{"compound": "HfGeO4", "space_group": "Cmmm", "method": "SevenNet-0 (machine-learned potential)", "volume [Å³ per atom]": 11.2, "measured": "HfGeO4 (I41/a): volume = 10.34 Å³/atom (diffraction)"}
{"compound": "V2S3O9", "space_group": "P1", "method": "r2SCAN meta-GGA", "largest spin moment on one atom [μB]": 1.830}
{"compound": "Ba3Cu6SiGe2", "space_group": "C2/m", "system": "C2/m atomic arrangement with 67% mixed pairs", "method": "HSEsol", "density of states within about 0.4 eV of the Fermi level [states/eV per atom]": 0.328}
{"compound": "LuCu2O4", "space_group": "I4_1/a", "system": "+2% uniaxial strain parallel to [001]", "method": "DFT (PBEsol)", "calculated band gap [eV]": 0.00}
{"compound": "ZnRhTe", "space_group": "F-43m", "method": "r2SCAN meta-GGA", "volume [Å³ per atom]": 19.2}
{"compound": "Cu6Hf2TaAs6", "space_group": "P-31m", "method": "r2SCAN meta-GGA", "volume [Å³ per atom]": 16.7}
{"compound": "InNbO4", "space_group": "P2/c", "system": "+1% biaxial strain in the (001) plane", "method": "r2SCAN meta-GGA", "remark": "doubtful", "electron effective mass [electron masses]": 1.13}
{"compound": "Mg4Sn3GeAs8", "space_group": "P1", "method": "PET-OMat-S (machine-learned potential)", "volume [Å³ per atom]": 27.9}
{"compound": "Sc4SiPS2", "space_group": "Cmme", "method": "r2SCAN meta-GGA", "remark": "doubtful: it includes the strain energy of another functional's geometry", "energy relative to the I-4m2 order [meV/atom]": 2.618}
{"compound": "Cu4Hf2Te5S", "space_group": "Cm", "method": "DFT-LDA", "remark": "doubtful: the gap is so narrow that the bands may be inverted", "hole mass (harmonic mean over directions) [m_e]": 0.258}
{"compound": "Hf4NbCrN6", "space_group": "Amm2", "method": "PET-OMat-S (machine-learned potential)", "remark": "without LO-TO splitting", "highest zone-center phonon [cm⁻¹]": 661}
{"compound": "Ag2HgGeS4", "space_group": "I-42m", "method": "r2SCANh", "volume [Å³ per atom]": 23.1}
{"compound": "MnSn2", "space_group": "P4/mmm", "method": "r2SCAN meta-GGA", "remark": "not the ground state; doubtful", "elastic constant C44 [GPa]": 15.40, "Poisson's ratio (Hill average)": 0.359, "longitudinal speed of sound in a polycrystal [km/s]": 3.265, "transverse speed of sound in a polycrystal [km/s]": 1.533, "elastic Debye temperature [K]": 178.2}
{"compound": "Sr2ErPt4Si3", "space_group": "P-4m2", "method": "DFT (PBEsol)", "formation energy [eV per atom]": -0.94}
{"compound": "weberite-type La3NbO7", "space_group": "Pnma", "system": "biaxial ε∥ = +2.4%, (100) plane", "method": "optPBE-vdW", "remark": "doubtful", "electron effective mass [electron masses]": 1.54}
{"compound": "Ta2Co", "space_group": "I4/mcm", "method": "OFR2", "remark": "doubtful: the average over energy may be far from the value at the Fermi level itself, and can even change the other way", "density of states within about 0.2 eV of the Fermi level [states/eV per atom]": 0.873}